DFT results

Calculations on HfSn3S8 (R-3m) (+1.5% biaxial strain in the (0001) plane) with DFT (PBEsol) yield an a-axis lattice constant of 7.431 angstrom, a c-axis lattice parameter of 17.68 angstrom, a theoretical density of 4.662 g cm⁻³, a ⟨dNN⟩ of 2.566 angstrom, a minimum distance from Sn to its nearest neighbors of 2.582 angstrom and a maximum distance from Sn to its first-shell neighbors of 2.584 angstrom.
With BLYP, we obtain for LaScTa2O8 (Cm) (-1% uniaxial strain along [100]) a calculated energy gap of 3.3 eV.
With HSE06@PBE, we obtain for ZnZrI6 (R3) a calculated energy gap of 2.4 eV.
With DFT (PBE), we obtain for ordered MgSn0.5Si0.5O3 (R3) (on the lattice of Mg2GeSiO6) a ⟨dNN⟩ of 1.858 angstrom and an average of the 6 shortest interatomic distances from the Sn site of 2.049 angstrom.
With SevenNet-l3i5 (machine-learned potential), we obtain for PbZnTe2 (R-3m) a C11 of 44.35 GPa, a C12 of 52.06 GPa, a C13 of 30.87 GPa, a C33 of 66.75 GPa and a C44 of -4.89 GPa.
With DFT (PBE), we obtain for monoclinic ZrO2 a calculated energy gap of 3.6 eV. In the lab, it shows a band gap of 5.5 eV.
Calculations on a sheet of Sn2BiPCl2 with r²SCAN+SOC yield a ΔEf of -0.4 eV/atom.
Calculations on AlBN2 (R3) with r²SCAN+D4 yield an electron band mass of 0.53 m_e.
Calculations on cubic perovskite AgMgF3 with HSE06@PBE yield a calculated energy gap of 4.1 eV.
Calculations on SiGe3O8 (C2) (-2.4% biaxial strain in the (010) plane, other dimensions held) with HSE06@PBE yield a calculated minimum vertical band gap of 5.515 eV.
Calculations on KTlCr2F6 (Fm-3m) with DFT (PBEsol) yield an a-axis lattice constant of 8.291 angstrom, a theoretical density of 5.379 g cm⁻³, a ⟨dNN⟩ of 2.244 angstrom, a minimum distance from K to its nearest neighbors of 2.931 angstrom and a maximum distance from K to its first-shell neighbors of 2.931 angstrom.
With DFT (PBEsol), we obtain for Cu3Au-type Ni3Pt a ΔEf of -0.1 eV/atom.
With DFT (PBE), we obtain for ordered Mg0.5Hg0.5Se0.5Te0.5 (R3m) (-4.5% uniaxial strain along [1-100]) a ΔE vs. the undeformed cell of 8.089 meV atom⁻¹ and a stress along the uniaxial loading direction (positive for tension) of -1.692 GPa.
Calculations on LiCa2LuTi4O12 (I4/mmm) (at 4 GPa) with WC yield a calculated energy gap of 2.0 eV.
With DFT (PBEsol), we obtain for Ru2CoCu (Pmmm) (-3% biaxial strain in the (001) plane) (remark: doubtful) a maximum distance from Co to its first-shell neighbors of 2.668 angstrom and a perpendicular strain ε⊥ along the (001) normal of 3.935 %.
With HSE06@PBE, we obtain for InAlO3 (R3c) (+1.5% biaxial strain in the (0001) plane) a calculated minimum vertical band gap of 3.860 eV.
With DFT (PBE), we obtain for IrCoAl2 (P2_1) a ΔEf of -0.6 eV/atom.
With DFT (PBEsol), we obtain for galena (PbS) (Fm-3m) (started as rocksalt) an a-axis lattice constant of 5.903 angstrom, a theoretical density of 7.727 g cm⁻³, a ⟨dNN⟩ of 2.951 angstrom and a minimum distance from Pb to any other atom of 2.951 angstrom. Experimentally, it has a = 5.94 Å (cubic) and a density of 7.58 g/cm³ (galena, specific gravity).
With PBE+U, we obtain for BaFeV2O7 (Pmn2_1) a ΔEf of -2.4 eV/atom.
Calculations on Ti2NbC2N (I4mm) with PET-OMat-S (machine-learned potential) yield a lowest zone-center optical phonon frequency (negative if imaginary) of 191.8 cm^-1.
With DFT-LDA, we obtain for Zr2AgIn (P4mm) a lowest zone-center optical phonon frequency (negative if imaginary) of 105.5 cm^-1.
Calculations on rutile SnO2 (P4_2/mnm) with HSEsol yield a calculated energy gap of 2.6 eV. In the lab, SnO2 (P42/mnm) shows a band gap of 3.7 eV (rutile, 0 K).
With DFT (PBEsol), we obtain for MgCoTi4O8 (F-43m) (remark: doubtful) a density of electronic states g(E) within roughly 0.4 eV on either side of the Fermi level of 0.609 states/eV per atom and a highest spin magnetic moment among all atomic sites of 1.955 μ_B.
Calculations on a 2D slab of SnSe with DFT (PBE) (remark: doubtful) yield an E_vac − E_CBM of 4.0 eV.
Calculations on CdGeBr6 (R3) with PBE+D3(BJ) yield a static k value of 9.
Calculations on InGaSb2 (P3m1) (-1% uniaxial strain along [11-20]) with HSE06 hybrid DFT (remark: doubtful: the step to a band edge, which was taken from another method's bands, may not hold here) yield a calculated energy gap of 0.0 eV. As measured, unstrained Ga0.5In0.5Sb (alloy, F-43m) has a band gap of 0.43 eV.
With optB88-vdW, we obtain for a 2D slab of WS2 (+1% uniaxial strain along a shortest lattice vector) (remark: without LO-TO splitting) a highest phonon wavenumber at q = 0 (without LO–TO splitting) of 420 cm^-1.
Calculations on Pb4C3Ge (P-43m) with DFT-LDA yield a lowest zone-center optical phonon frequency (negative if imaginary) of 67.94 cm^-1.
Calculations on rhombohedral perovskite LaAlO3 with GW (G₀W₀@PBE) yield a calculated minimum vertical band gap of 5.892 eV. Measurements on it find a band gap of 5.6 eV (single crystal, optical measurement).
With DFT (PBE), we obtain for GeSi4 (R-3m) (-1.5% biaxial strain in the (0001) plane) a volume of 21 A^3/atom.
Calculations on Y4Bi3Sb (Pm-3m) (+3% shear strain between [110] and [001]) with DFT-LDA (remark: doubtful) yield a ΔE vs. the undeformed cell of 0.712 meV atom⁻¹.
Calculations on ordered Hf0.6Zr0.2Ti0.2N (Imm2) (+1.5% biaxial strain in the (001) plane) with r2SCAN meta-GGA yield a density of electronic states g(E) within roughly 0.2 eV on either side of the Fermi level of 0.338 states/eV per atom, a ΔE vs. the undeformed cell of 8.248 meV atom⁻¹ and an average of the two in-plane principal stresses (tension taken as positive) of 7.766 GPa.